Simulation summary

| Crystal | Symmetry | System | Functional | Remark | Result | measured |
|---|---|---|---|---|---|---|
| Al₂GaInN₄ | I4̄ | (100) face, thickness t = 4.6 Å | PBE | - | average nearest-neighbor distance ⟨dNN⟩ 1.836 Å; extent of the slab's atomic coordinates along the surface normal 3.853 Å; shortest nearest-neighbor distance 1.502 Å | - |
| Ag₃Zn | Cmmm | Zn_{Ag}⁰ (next to 10 Ag and 2 Zn), 32-atom supercell | PBE | - | DOS within ~0.4 eV of EF 0.267 states/eV per atom | - |
| ScAlN2 | P3m1 | (11-20) surface, 10.0 Å film | r2SCAN+rVV10 | - | valence band maximum below the vacuum level 4.47 eV | - |
| AlGa₂In₂P₅ | R3m | - | LDA | - | conduction-band effective mass 0.10 m_0 | - |
| GaInMgO₄ | R3m | (112̄0) face, thickness t = 8.3 Å | optB86b-vdW | - | valence band maximum below the vacuum level 6.12 eV | - |
| MnFeB2 | Pmc21 | (010) surface, 12.1 Å film | PBEsol | - | net magnetic moment μ 0.82 Bohr magnetons per atom | - |
| GeSb₂Se₂Te₂ | R3m | nanosheet, 1-layer-thick film | rVV10 | - | formation energy per atom -0.09 eV/atom | - |
| rock-salt ScN | Fm-3m | (001) surface, 11.3 Å film | PBE | - | surface energy per unit area 1.17 J/m² | - |
| Ba₂HfO₆Zr | P4/mmm | Nb_{Hf}, site fraction 1/4 | PBEsol | - | theoretical width of the largest electronic gap close to EF 2.959 eV; theoretical highest occupied to lowest unoccupied eigenvalue gap 0.000 eV | - |
| α-Mg | - | (0001) face, thickness t = 5.2 Å | PBE | doubtful: it includes the strain energy of another functional's geometry | surface energy per unit area 0.60 J/m² | Mg (P63/mmc): mean surface energy = 0.79 J/m² |
| CoMnN₂ | R3m | (112̄0) face, thickness t = 8.9 Å | PBEsol | doubtful | electron work function 5.25 eV | - |
| α-N₄Si₃ | - | B_{Si} (site 2 of 2), site fraction 1/12 | PBEsol | - | substitution energy E_sub 2.68 eV | - |
| Cl₂KTl | P3̄m1 | (101̄0) face, thickness t = 3.7 Å | PBE+D4 | doubtful: it includes the strain energy of another functional's geometry | surface energy per unit area 0.23 J/m² | - |
| W | - | (111) face, thickness t = 4.6 Å | PBE | doubtful | electron work function 4.01 eV | work function = 4.39 eV (bcc, single crystal, (111) face) |
| rock salt BiSe | - | - | MACE-MPA-0 (machine-learned potential) | - | volume per atom 28.9 Å^3/atom | volume = 26.87 Å³/atom (diffraction) |
| VCr2O6 | P42/mnm | Nb substituting for V, 1 in 4 | PBEsol | - | total spin moment ms of the cell 20 Bohr magnetons; maximum spin magnetic moment on a single atom 2.278 Bohr magnetons | - |